{"formula": "ordered Rb0.8K0.2H", "sg": "No. 166", "xc": "GGA-PBEsol", "remark": "without LO-TO splitting", "maximum zone-center phonon frequency (no LO-TO splitting) [cm^-1]": 739}
{"formula": "Al2Co2LaB", "sg": "No. 123", "xc": "r²SCAN", "lowest zone-center optical phonon frequency (negative if imaginary) [cm^-1]": 115.4}
{"formula": "Ca4AsSe2Cl", "sg": "No. 139", "xc": "MACE-MPA-0 (machine-learned potential)", "average volume per atom [Å^3/atom]": 26.6}
{"formula": "ordered Cu2Al0.5Ga0.5S3", "sg": "No. 8", "case": "(001) plane strained biaxially by +2.4%", "xc": "PET-OMAD-S (machine-learned potential)", "lowest zone-center optical phonon frequency (negative if imaginary) [cm^-1]": 61.18}
{"formula": "ordered Ni5Sn0.5Si0.5", "sg": "No. 12", "xc": "r²SCAN", "ρ [g/cm3]": 9.062, "average nearest-neighbour interatomic distance [Å]": 2.454, "lattice parameter along the a axis [Å]": 7.229, "lattice constant b [Å]": 7.166, "lattice constant c [Å]": 5.493, "β angle of the conventional unit cell [°]": 109.1}
{"formula": "CaMgGe", "sg": "P4/nmm", "xc": "GGA-PBEsol", "bulk modulus [GPa]": 48}
{"formula": "Ru2TaSb", "sg": "No. 123", "case": "at the lattice parameters of HfRu2Sb", "xc": "GGA-PBEsol", "density of states N(E) averaged over approximately EF ± 0.2 eV [states/eV per atom]": 1.075, "mean carrier speed at the Fermi energy [10⁵ m/s]": 3.178, "isotropically averaged Drude plasma energy [eV]": 5.112, "intraband plasma frequency ωp (E ∥ ab) [eV]": 3.979, "free-carrier plasma energy in the c direction [eV]": 6.835, "mean ρ0 × λ over crystal directions [10⁻¹⁶ Ω m²]": 8.187}
{"formula": "AgTiF6", "sg": "No. 2", "case": "(001) plane strained biaxially by +0.5%", "xc": "r²SCAN", "lattice parameter along the a axis [Å]": 5.096, "lattice constant b [Å]": 5.225, "lattice constant c [Å]": 5.496, "ρ [g/cm3]": 4.016, "average nearest-neighbour interatomic distance [Å]": 1.899, "smallest first-neighbour distance of titanium [Å]": 1.829, "measured": "AgTiF6 (P-1): a = 5.16, b = 5.161, c = 5.675 Å (powder, on the paper's own axes)"}
{"formula": "MoCuPt", "sg": "I4mm", "xc": "r²SCAN", "calculated E_gap [eV]": 0.00}
{"formula": "HfGa2MgO6", "sg": "No. 146", "case": "[11-20] axis strained uniaxially by +1.2%", "xc": "r²SCAN", "average volume per atom [Å^3/atom]": 10.5}
{"formula": "Mg4Hg2SeTe5", "sg": "No. 156", "xc": "B3PW91", "calculated E_gap [eV]": 1.05}
{"formula": "SrCaSc2P2O2", "sg": "Pm", "xc": "MACE-MPA-0 (machine-learned potential)", "average volume per atom [Å^3/atom]": 22.4}
{"formula": "SnCuS3", "sg": "No. 148", "xc": "r2SCAN+D3(BJ)", "ρ [g/cm3]": 4.461, "average nearest-neighbour interatomic distance [Å]": 2.256, "lattice parameter along the a axis [Å]": 6.223, "lattice constant c [Å]": 18.54, "mean distance d_avg of the 3 nearest atoms from the Cu site [Å]": 2.180}
{"formula": "Pb2Mn2Ba", "sg": "No. 69", "xc": "GGA-PBEsol", "density of states N(E) averaged over approximately EF ± 0.4 eV [states/eV per atom]": 0.707, "spin polarisation of the electronic states near the Fermi level [%]": -28.79, "highest Gamma-point phonon wavenumber of the calculated cell [cm^-1]": 181.7, "max. atomic spin moment ms [μB]": 3.867}
{"formula": "AlNiAgMg", "sg": "No. 216", "xc": "PET-OMat-S (machine-learned potential)", "lowest zone-center optical phonon frequency (negative if imaginary) [cm^-1]": 110.9}
{"formula": "Pt3Fe2Mn", "sg": "No. 123", "xc": "GGA-PBEsol", "remark": "not the ground state", "E_form [eV/atom]": -0.10}